DFT results

When a free-standing 2D crystal of GaSbBr6 is calculated with HSE06@PBE, the ionization energy is 7.20 eV. When SnSb2Te4 (I-4m2, No. 119) is calculated with LAK (remark: doubtful: it includes the strain energy of another functional's geometry), the formation energy is 0.04 eV/atom. When SnSb2Te4 (R-3m) is measured, the formation enthalpy is -143.6 kJ/mol (298 K, EMF measurements). We ran PBE+D3(BJ) on NbMoS3Se (P3m1, No. 156) and found that its formation energy is -0.99 eV/atom. When Pt2SSe3 (P3m1, No. 156) is calculated with MACE-MPA-0 (machine-learned potential) (remark: doubtful: it includes the strain energy of another functional's geometry), the formation energy is -0.32 eV/atom. When TaMoS4 (Cm, No. 8) ((100) biaxial strain, ε = +1.5%) is calculated with PBE+D3(BJ), the lattice constant a is 11.85 Å, the lattice constant b is 3.282 Å, the lattice constant c is 5.695 Å, the density is 6.154 g/cm³, the mean distance to the nearest neighbour is 2.430 Å and the shortest distance from Mo to its first shell of neighbours is 2.425 Å. We ran DFT-PBE on PdNi3Ge4 (Pm, No. 6) and found that its lattice constant a is 5.504 Å, its lattice constant b is 3.519 Å, its lattice constant c is 5.980 Å, its density is 8.215 g/cm³, its mean distance to the nearest neighbour is 2.396 Å and its β of the conventional cell is 90.23 °. When Na2ZnMnF7 (Imma) is calculated with DFT-r2SCAN, the net magnetic moment is 0.36 μB/atom. We ran DFT-PBEsol on Mg3Zn5O8 (P3m1, No. 156) (ordered P3m1 structure with 25% unlike-atom pairs) and found that its volume is 11.9 Å³/atom. When Ta2WN3 (P3, No. 143) is calculated with PW91, the density of states within about 0.4 eV of the Fermi level is 0.392 states/eV per atom. When Ge3N2 (R-3m, No. 166) is calculated with PET-MAD-S 1.6 (machine-learned potential), the formation energy is 0.62 eV/atom. We ran LDA (VWN) on 1T-titanium diselenide (under 1 GPa) and found that its density of states within about 0.2 eV of the Fermi level is 0.330 states/eV per atom and its mean Fermi velocity is 4.387 10⁵ m/s. When Mn6PtGe2O9 (Fm-3m, No. 225) is calculated with PBE+U, the net magnetic moment is 0.00 μB/atom. When Ba2BiTaO6 (R-3, No. 148) (+1.6% biaxial strain parallel to (0001), zero out-of-plane strain) is calculated with DFT-r2SCAN, the energy relative to the unstrained cell is 7.937 meV/atom and the mean in-plane stress, positive in tension is 4.837 GPa. We ran PET-MAD-S 1.6 (machine-learned potential) on Mg2Pb2As3P (R3m) (remark: without LO-TO splitting) and found that its highest zone-center phonon frequency is 342 cm-1. We ran DFT-PBEsol on wurtzite InN (P63mc) and found that its lattice constant a is 3.531 Å, its lattice constant c is 5.704 Å, its density is 6.947 g/cm³, its mean distance to the nearest neighbour is 2.152 Å, its shortest distance from In to its first shell of neighbours is 2.152 Å and its longest distance from In to its first shell of neighbours is 2.161 Å. As measured, it has a = 3.533, c = 5.693 Å (hexagonal) and a density of 6810 kg/m³ (wurtzite, 300 K). We ran DFT-HSE06 on Ba3ZrTi2O9 (P4/mmm, No. 123) (under +4.5% shear between [100] and [001]) and found that its calculated band gap is 3.19 eV. We ran DFT-PBEsol on a sheet of In3GaS4 (+0.5% biaxial strain in its plane) and found that its mean electron effective mass is 0.23 m_e. We ran DFT-PBE on SiGe (P3m1, No. 156) (keeping the SiSn lattice) and found that its mean distance to the nearest neighbour is 2.616 Å and its mean distance from the Ge site to its 4 nearest neighbours is 2.637 Å. We ran GFN1-xTB (tight binding) on 27R-silicon carbide (+1.5% axial strain in the [1-100] direction) and found that its calculated band gap is 2.29 eV. In the lab, unstrained SiC (4H, P63mc) shows a band gap of 3.2 eV (scanning tunnelling spectroscopy). When Mn3CoSi4 (R3, No. 146) (-3% axial strain in the [0001] direction) is calculated with DFT-PBE, the volume is 11.1 Å³/atom. When Mn5Re2O12 (C2/m) is calculated with PBE+U, the formation energy is -1.99 eV/atom. We ran DFT (LDA) on SnPtS2Se2 (C2/m) (remark: doubtful: it includes the strain energy of another functional's geometry) and found that its formation energy is -0.43 eV/atom. We ran DFT-PBE on zircon (ZrSiO4) and found that its mean electron effective mass is 3.28 m_e. We ran PBE+U on KGdC2O6 (C2/c, No. 15) and found that its largest spin moment on one atom is 6.840 μB. We ran GW (G0W0 from PBEsol) on alpha-quartz-type carbon dioxide and found that its calculated band gap is 9.06 eV. We ran LAK on BaCaTi2O6 (P4/mmm, No. 123) (-1.6% axial strain in the [110] direction) and found that its calculated band gap is 2.39 eV. When AlGaN2 (P3m1) (-3% biaxial strain in the (11-20) plane) is calculated with BLYP, the lowest optical phonon at the zone centre (negative if imaginary) is 181.3 cm⁻¹. When In3GaAs4 (P3m1, No. 156) is calculated with MACE-MPA-0 (machine-learned potential), the shear modulus (Hill average) is 23.57 GPa, the Young's modulus (Hill average) is 61.53 GPa, the elastic constant C11 is 83.13 GPa, the elastic constant C12 is 42.48 GPa, the elastic constant C13 is 28.63 GPa and the elastic constant C33 is 108.8 GPa. We ran DFT-PBEsol on cubic perovskite strontium hafnate and found that its energy relative to the Pnma structure is 38.47 meV/atom. We ran DFT-PBE on inverse perovskite lithium barium fluoride and found that its formation energy is -3.49 eV/atom. When Zn3S2Se (P3m1) (-2.4% biaxial strain in the (11-20) plane) is calculated with Stillinger-Weber (force field), the energy relative to the unstrained cell is 10.88 meV/atom and the mean in-plane stress, positive in tension is -3.641 GPa. We ran DFT-PBEsol on SnSi4 (R-3m, No. 166) and found that its calculated band gap is 0.00 eV.